Computed values

HSE06@PBE gives rhombohedral NaLiCl2(11-20) [R-3m, rhombohedral] (d_slab = 7.5 Å) an ionization potential of 7.57 eV.
PBE+D3(BJ) predicts that an isolated sheet of monoclinic BiSb3Te6 [Cm, monoclinic] (1L nanosheet) has a cleavage energy of 0.46 J/m².
GGA-PBE predicts that orthorhombic WIrO4(100) [Cmmm, orthorhombic] (d_slab = 13.1 Å) (remark: doubtful: it includes the strain energy of another functional's geometry) has a surface energy of 1.62 J/m².
PET-OMat-S (machine-learned potential) gives cubic NiCu(110) [Pm-3m, cubic] (d_slab = 7.9 Å) a surface energy of 1.82 J/m².
r²SCAN gives C15 YIr2 [Fd-3m, cubic] a density of states within about 0.4 eV of the Fermi level of 0.683 states/eV per atom.
MACE-MPA-0 (machine-learned potential) predicts that orthorhombic Zr3Ru2WSi3 [Amm2, orthorhombic] has a shear modulus (Hill average) of 90.40 GPa, a Young's modulus (Hill average) of 234.2 GPa and a highest zone-centre vibration of the computed cell of 380.0 cm⁻¹.
Experiment gives undoped CsNiCl3 (P63/mmc) an optical gap of 3.51 eV (powder, diffuse reflectance). HSE06 gives Cu replacing Ni in hexagonal caesium nickel chloride [P63/mmc, hexagonal] (doped with 25% copper) (remark: doubtful) a theoretical widest gap near the Fermi level of 2.619 eV.
LDA gives a neutral H self-interstitial in monoclinic MgC4H4O4 [C2, monoclinic] (supercell size: 26 atoms, reference: pure elements) (remark: doubtful: it includes the strain energy of another functional's geometry) a defect formation energy of 2.02 eV.
GGA-PBE gives orthorhombic PtPdSi2(100) [Pmn21, orthorhombic] (d_slab = 7.2 Å) a work function of 4.78 eV.
PET-OMAD-S (machine-learned potential) predicts that the (11-20) surface of GaAlN2 [P3m1] (6.3 Å film) has a surface energy of 2.06 J/m².
r²SCAN gives tetragonal Sn2SeS [P4/mmm, tetragonal] a highest zone-centre vibration of the computed cell of 98.82 cm⁻¹.
LDA gives rutile vanadium(IV) oxide [P42/mnm, tetragonal] a net moment of 0.32 μB per atom.
LAK predicts that a slab model of the (001) surface of KO4Cl (slab thickness of about 7 Å) has an ionization potential of 7.93 eV.
LDA predicts that MnNiO2 [P4/mmm] (remark: not the ground state; doubtful: it includes the strain energy of another functional's geometry) has an energy of formation of -1.07 eV per atom.
In experiments on Hf (P63/mmc), the volume is 22.35 Å³/atom (diffraction). MACE-MPA-0 (machine-learned potential) predicts that hcp hafnium metal has a volume of 22.4 Å³ per atom.
rigid-ion Morse (force field) gives trigonal MgZnO2(11-20) [P3m1, trigonal] (d_slab = 9.9 Å) a surface energy of 1.27 J/m².
In the lab, bulk La (Fm-3m) shows a band gap of 0 eV (a metal, no gap). r²SCAN gives the (001) surface of fcc La [Fm-3m] (15.4 Å film) a theoretical band gap of 0.00 eV.
GGA-PBE predicts that trigonal In3P2As [P3m1, trigonal] has a lattice constant a of 4.267 Å and a lattice constant c of 10.46 Å.
r²SCAN predicts that monoclinic MnZn2Te3 [Cm, monoclinic] has a largest spin moment on one atom of 4.343 μB.
HSE06@PBE gives an isolated sheet of Sn2SiGeSe6S2 an electron affinity of 5.47 eV.
SevenNet-0 (machine-learned potential) gives a neutral Hf-on-Si antisite (site 2 of 2) in tetragonal HfZrSi2O8 [I-4m2, tetragonal] (supercell size: 36 atoms, reference: pure elements) a defect formation energy of 0.94 eV.
r²SCAN gives orthorhombic AgTaS3(110) [Cmcm, orthorhombic] (d_slab = 13.2 Å) a theoretical smallest direct gap of 0.562 eV.
r²SCAN gives tetragonal LaOBiTe2(110) [P4/nmm, tetragonal] (d_slab = 8.5 Å) a surface energy of 0.43 J/m².
LDA predicts that tetragonal PtCu(110) [P4mm, tetragonal] (d_slab = 3.9 Å) has a surface energy of 2.39 J/m².